DD-r2SCANH run on carbon disulfide (Cmce), at a pressure of 1.5 GPa finished: computed direct band gap = 4.783 eV
HSE06+D3(BJ) run on C8H18N2O4 (C2/m), at a pressure of 1.5 GPa finished: cell volume per atom = 7.5 Å³/atom [observed: C8H18N2O4 (C2/m) at ambient pressure: volume = 8.38 Å³/atom (298 K, diffraction)]